Calculated properties

Zn3In2S6 (P3m1), +1.2% biaxial strain in the (0001) plane by HSE06@PBE => calculated lowest direct band-gap energy E_dir 1.195 eV; vs lab value: unstrained Zn3In2S6 (P3m1): band gap = 2.8 eV (optical absorption)
Cd5S3SeTe (Imm2), under 2 GPa pressure by mBJ => calculated lowest direct band-gap energy E_dir 1.759 eV
GaSBr (Pmmn) by HSE06@PBE => calculated lowest direct band-gap energy E_dir 2.270 eV
GaLuO3 (Cm) by HSE06@PBE => calculated lowest direct band-gap energy E_dir 4.695 eV
Li3N (P6/mmm), uniaxial strain ∥ [0001]: +1%, transverse dimensions constant by HSE06@PBE => calculated lowest direct band-gap energy E_dir 2.232 eV
cubic TiSrO3 (Pm-3m), +1% biaxial strain parallel to (001) by GW (G0W0 from PBE) => calculated lowest direct band-gap energy E_dir 3.608 eV; vs lab value: unstrained TiSrO3 (cubic perovskite, Pm-3m): smallest direct gap = 3.75 eV (Γ-Γ)
TiHf3SSe7, sheet, biaxial in-plane strain ε = +2% by LAK => calculated lowest direct band-gap energy E_dir 0.692 eV
CO2 (P43212) by r2SCAN meta-GGA => calculated lowest direct band-gap energy E_dir 7.535 eV
ideal β-cristobalite GeO2 (Fd-3m), -1% biaxial strain in the (110) plane by HSE06@PBE => calculated lowest direct band-gap energy E_dir 4.471 eV; vs lab value: unstrained GeO2 (rutile, P42/mnm): band gap = 4.68 eV (10 K, optical absorption)
SnSiO4 (Cmmm) by HSE06 hybrid DFT => calculated lowest direct band-gap energy E_dir 3.594 eV
In2PAs (P3m1) by HSE06 hybrid DFT => calculated lowest direct band-gap energy E_dir 0.416 eV
ZnMgO2 (P-3m1), [11-20] axis strained uniaxially by +2.4% by HSE06@PBE => calculated lowest direct band-gap energy E_dir 3.674 eV; vs lab value: ZnMgO2 (alloy, P63mc): band gap = 4.5 eV (film)
MgGeO3 (R32), at 2 GPa by SCAN => calculated lowest direct band-gap energy E_dir 3.443 eV; vs lab value: MgGeO3 (Pbca) at ambient pressure: optical gap = 5.68 eV (polycrystal, 295 K, diffuse reflectance)
K2Sn2PSb (P3m1) by GW (G0W0 from PBE) => calculated lowest direct band-gap energy E_dir 0.424 eV
rutile MnO2 by r2SCAN meta-GGA => calculated lowest direct band-gap energy E_dir 0.335 eV; vs lab value: band gap = 0.26 eV (β)
GaSe, sheet, +1.2% biaxial strain in its plane by DFT (PBE) => calculated lowest direct band-gap energy E_dir 1.677 eV
GeSiO4 (Fmmm) by HSE06@PBE => calculated lowest direct band-gap energy E_dir 6.100 eV
Al4Ga3P7 (R3m), R3m site ordering, fraction of unlike pairs = 14% by HSE06 hybrid DFT => calculated lowest direct band-gap energy E_dir 2.743 eV
Pb2CdMgO4 (P4mm) by HSE06 hybrid DFT => calculated lowest direct band-gap energy E_dir 2.611 eV
SnK2Br6 (P21/c), -1.5% biaxial strain parallel to (001) by DFT (PBEsol) => calculated lowest direct band-gap energy E_dir 1.703 eV
PbSeO3, sheet, biaxial in-plane strain ε = -1.5% by PBE0@PBE => calculated lowest direct band-gap energy E_dir 5.835 eV
cubic WO3 by GW (G0W0 from PBE) => calculated lowest direct band-gap energy E_dir 2.056 eV; vs lab value: WO3 (P21/c): smallest direct gap = 3.5 eV (direct optical gap, photoelectrochemical)
K2NaAsCl6 (Fm-3m), at 1 GPa by r2SCAN+D3(BJ) => calculated lowest direct band-gap energy E_dir 3.582 eV
anatase TiO2, [001] axis strained uniaxially by +2.4% by HSE06 hybrid DFT => calculated lowest direct band-gap energy E_dir 4.044 eV; vs lab value: unstrained TiO2 (anatase, I41/amd): smallest direct gap = 3.5 eV